Formula & Space group & System & Theory & Mean atomic volume [Å³/atom] & experimental value \\
\hline
Ge4 Ni2 Pd1 Pt1 & Pm, no. 6 & [001] axis strained uniaxially by -2% & MACE-MPA-0 (machine-learned potential) & 15 & - \\
Pt1 Se4 Ti1 & P2/m, no. 10 & - & rVV10 & 23 & - \\
Ni2Cu3 & C2/m & - & PBEsol & 11 & - \\
O6 Pb2 Sn1 Ti1 & Pmm2, no. 25 & under biaxial strain of +1.5% in the (010) plane & PBE & 14 & - \\
LaCu2 & P6/mmm & at 1 GPa & PBE & 21 & LaCu2 (P6/mmm) at ambient pressure: volume = 20.76 Å³/atom (diffraction) \\
As1 Cl1 Mg2 & P3m1, no. 156 & under biaxial strain of -2.4% in the (0001) plane & PBEsol & 22 & - \\
ZnSnO2 & P4mm & - & rev-vdW-DF2 & 17 & - \\
platinum ditelluride & P$\bar{3}$m1, no. 164 & - & LDA & 24 & volume = 24.43 Å³/atom (diffraction) \\